Computed values

We ran MACE-MPA-0 (machine-learned potential) on MnAl6Si2 (#189) and found that its volume is 15.0 Å³/atom.
We ran PET-OMat-S (machine-learned potential) on CoNi3Cu2 (#156) (+2.4% uniaxial strain along [11-20]) and found that its volume is 11.2 Å³/atom.
When FePdB2 (#74) (no spin) is calculated with PBEsol, the volume is 8.9 Å³/atom.
When COSe (#160) (+1.5% biaxial strain in the (10-10) plane) is calculated with r2SCAN+D3(BJ), the volume is 23.6 Å³/atom.
When TaPtSi (#62) (+0.75% biaxial strain in the (001) plane) is calculated with HSE06, the volume is 15.1 Å³/atom.
We ran MS2 on Pt3CuAl4 (#47) and found that its volume is 14.0 Å³/atom.
We ran PET-OMAD-S (machine-learned potential) on WAs2 (C2/m) (+0.8% biaxial strain in the (001) plane) and found that its volume is 16.9 Å³/atom.
When Sr2PtCu (#194) (-3% biaxial strain in the (0001) plane) is calculated with r2SCAN+SOC, the volume is 30.7 Å³/atom.
When CdHgMgTe3 (#107) (at 1 GPa) is calculated with r2SCAN, the volume is 27.3 Å³/atom.
We ran MACE-MPA-0 (machine-learned potential) on H-type La2Si2O7 (+0.8% uniaxial strain along [010]) and found that its volume is 13.7 Å³/atom. In the lab, unstrained La2Si2O7 (P-1) shows a volume of 13.17 Å³/atom (diffraction).
When MgSnS2 (#129) is calculated with PBEsol, the volume is 21.3 Å³/atom.
When Pt2AuCu2Pd3 (#12) (+2.4% uniaxial strain along [010]) is calculated with r2SCAN, the volume is 14.7 Å³/atom.
When ordered Ac2Si0.5Ge0.5I2 (#10) is calculated with rev-vdW-DF2, the volume is 40.7 Å³/atom.
When CaNi2As2 (P4/nmm) is calculated with PET-OMAD-S (machine-learned potential), the volume is 16.0 Å³/atom.
We ran rev-vdW-DF2 on Ga2AlN2P (#186) (-1.5% uniaxial strain along [1-100]) and found that its volume is 14.1 Å³/atom.
When hexagonal Li3Sb (#194) (+2.4% biaxial strain in the (0001) plane) is calculated with PET-MAD-S 1.6 (machine-learned potential), the volume is 20.6 Å³/atom. When unstrained Li3Sb (P63/mmc) is measured, the volume is 19.88 Å³/atom (diffraction).
When CoAl6Ge2 (#174) is calculated with r2SCAN, the volume is 16.3 Å³/atom.
When CoPd2 (Cmcm) is calculated with PBEsol, the volume is 13.4 Å³/atom.
When Co2AuSn (P4/mmm) (-1% biaxial strain in the (100) plane) is calculated with PET-OMat-S (machine-learned potential), the volume is 14.5 Å³/atom.
When Fe2Ni3Cu (#123) (+0.75% biaxial strain in the (110) plane) is calculated with SevenNet-0 (machine-learned potential), the volume is 11.5 Å³/atom.
We ran r2SCAN on CoPtNiSi3 (#25) (+1% biaxial strain in the (100) plane) and found that its volume is 13.5 Å³/atom.
When ordered In0.4Al0.6As0.2P0.8 (#160) is calculated with GFN1-xTB (tight binding), the volume is 23.3 Å³/atom.
We ran r2SCAN+rVV10 on gupeiite (Fe3Si) and found that its volume is 11.1 Å³/atom. In the lab, it shows a volume of 11.34 Å³/atom (diffraction).
When Al2Mo2AgCu3 (P4mm) is calculated with r2SCAN, the volume is 14.0 Å³/atom.